PET-MAD-S 1.6 (machine-learned potential) predicts that Ge₂Bi₂Te₅ (Cm, monoclinic) has a formation energy of -0.1 eV per atom. In experiments on Ge2Bi2Te5 (P-3m1), the formation enthalpy is -210 kJ/mol (powder, 298 K, EMF of concentration cells).

PBE predicts that γ-TaNO has a formation energy of -1.9 eV per atom.

WC gives MgGeTi2O6 (R3) (remark: doubtful: it includes the strain energy of another functional's geometry) a formation energy of -2.6 eV per atom.

PBE predicts that ZrSiO4 (I41/amd) (remark: doubtful: it includes the strain energy of another functional's geometry) has a formation energy of -3.1 eV per atom. Experimentally, it has a formation enthalpy of -2035 kJ/mol (powder, 298 K, oxide melt solution calorimetry).